First-principles data

formula	symmetry	case	functional	remark	result
Ti3Sb	Pm-3n	-	DFT-r2SCAN	-	energy of the cheapest swap of two unlike atoms 1.89 eV
FeRh6In3	P21/m	(201) surface	DFT-r2SCAN	-	surface energy 1.8 J/m2
Ba2CuO2Br	R-3m	-	r²SCAN+rVV10	-	density 4.85 g/cm³; energy above competing phases -6 meV/atom; cohesive energy 4.90 eV/atom
Sr<sub>4</sub>Zn<sub>3</sub>Ga(001) surface	Pmm2	-	DFT-r2SCAN	-	adsorption energy of whole NH3 in r2SCAN -0.65 eV
TaMo<sub>2</sub>(103) surface	I4/mmm	-	DFT-r2SCAN	-	work function 4.6 eV
Ag<sub>40</sub>TiSi<sub>7</sub>O<sub>32</sub>	Cm	-	r²SCANh	-	energy of formation -1.0 eV/atom
CdIn5O8	F-43m	-	DFT-r2SCAN	-	net moment 0.0 μB/atom
CaNi2Si	P63/mmc	-	DFT (LDA)	-	energy of formation -0.6 eV/atom
Cu<sub>2</sub>CdSiSeS<sub>3</sub>	Pmn2<sub>1</sub>	-	DFT-r2SCAN	-	calculated band gap 1.2 eV
RuRh	Pmma	(011) surface	DFT-r2SCAN	-	surface energy 2.8 J/m2
1T-CrSe<sub>2</sub>	-	-	rev-vdW-DF2	the magnetic order is undecided	largest atomic moment 2.39 μB; magnetisation 0.43 T; size of the spin polarisation at Fermi level 69 %; lead of parallel spins over the best other order 1 meV per magnetic atom
tetragonal Ag2MgSiTe4	I-4	-	DFT-r2SCAN	-	density 5.17 g/cm³; energy above competing phases 6 meV/atom; cohesive energy 2.99 eV/atom
La<sub>3</sub>ScO<sub>6</sub>	R-3	-	DFT-r2SCAN	-	energy of formation -3.7 eV/atom
MnPdTe<sub>4</sub>	C2/m	-	r²SCAN+rVV10	-	net moment 0.0 μB/atom
Sr<sub>2</sub>Pd<sub>3</sub>In	R-3m	-	r²SCAN+rVV10	-	elongation of the equilibrium shape 1; flatness of the equilibrium shape 1; share of the equilibrium shape on its main form of face 23 %; mean surface energy of the equilibrium shape 1.004 J/m²; formation energy of a 5 nm particle -0.507 eV per atom; sphericity of the equilibrium shape 0.97
VMo<sub>4</sub>Si<sub>3</sub>(210) surface	I4/mcm	-	DFT-r2SCAN	-	surface energy 2.6 J/m2
ZnBeSe<sub>2</sub>	I-42d	-	B3LYP	-	net moment 0.0 μB/atom
Mn<sub>7</sub>GeN<sub>2</sub>	P4/mmm	-	r²SCAN+rVV10	-	density 6.44 g/cm³; energy above competing phases 23 meV/atom; cohesive energy 4.16 eV/atom; states at Fermi level 0.50 per eV per atom
Tl<sub>8</sub>SeS<sub>7</sub>O<sub>24</sub>F<sub>8</sub>	Cm	-	DFT-HSE06	-	volume 18 Å³/atom
Sr<sub>8</sub>Pd<sub>23</sub>MoO<sub>32</sub>(001) surface	I-4m2	-	DFT-r2SCAN	-	surface energy 1.7 J/m2
Cs<sub>4</sub>K<sub>2</sub>Au	I4/mmm	-	DFT-r2SCAN	-	volume 94 Å³/atom
Ba2GaSnN	P21/m	(100) surface	DFT-r2SCAN	-	surface energy 0.4 J/m2
La<sub>3</sub>BiO<sub>6</sub>	R-3	-	DFT-r2SCAN	-	density 6.61 g/cm³; energy above competing phases 56 meV/atom; cohesive energy 6.17 eV/atom
CaHf<sub>15</sub>Si<sub>16</sub>	Cm	-	DFT-PBEsol	-	volume 17 Å³/atom
Zn<sub>17</sub>VW<sub>18</sub>N<sub>36</sub>	P-3m1	-	DFT-r2SCAN	-	density 11.67 g/cm³; energy above competing phases 43 meV/atom; cohesive energy 5.23 eV/atom
Ti<sub>4</sub>PdZn	P4/mmm	pH: 7	a Pourbaix diagram (r²SCAN+rVV10, with tabulated energies of ions and oxides)	-	driving force to decompose in water at pH 7 and 1.23 V 6.56 eV per atom; share of its atoms other than O and H that dissolve or leave as gas at pH 7 and 1.23 V 17 %; volume of the solids with oxygen that it turns into at pH 7 and 1.23 V, over its own 1.6
CuBC<sub>4</sub>N<sub>4</sub>	P-43m	-	r²SCAN+rVV10	-	volume 15 Å³/atom
Ga<sub>24</sub>TiSi<sub>5</sub>O<sub>48</sub>(101) surface	P2/m	-	DFT-r2SCAN	-	surface energy 0.9 J/m2
Ca<sub>3</sub>Ag<sub>3</sub>Ga<sub>8</sub>	Immm	-	DFT-r2SCAN	-	volume 19 Å³/atom
Mg2SnGeN4	Pmn21	-	DFT-HSE06	-	calculated band gap 2.8 eV
Li<sub>5</sub>Fe<sub>3</sub>Ti<sub>2</sub>O<sub>10</sub>	P-1	-	r²SCAN+U	-	volume 9 Å³/atom
NaCaVO<sub>4</sub>	Cmcm	-	DFT-r2SCAN	-	shear modulus 38 GPa; Young's modulus 98 GPa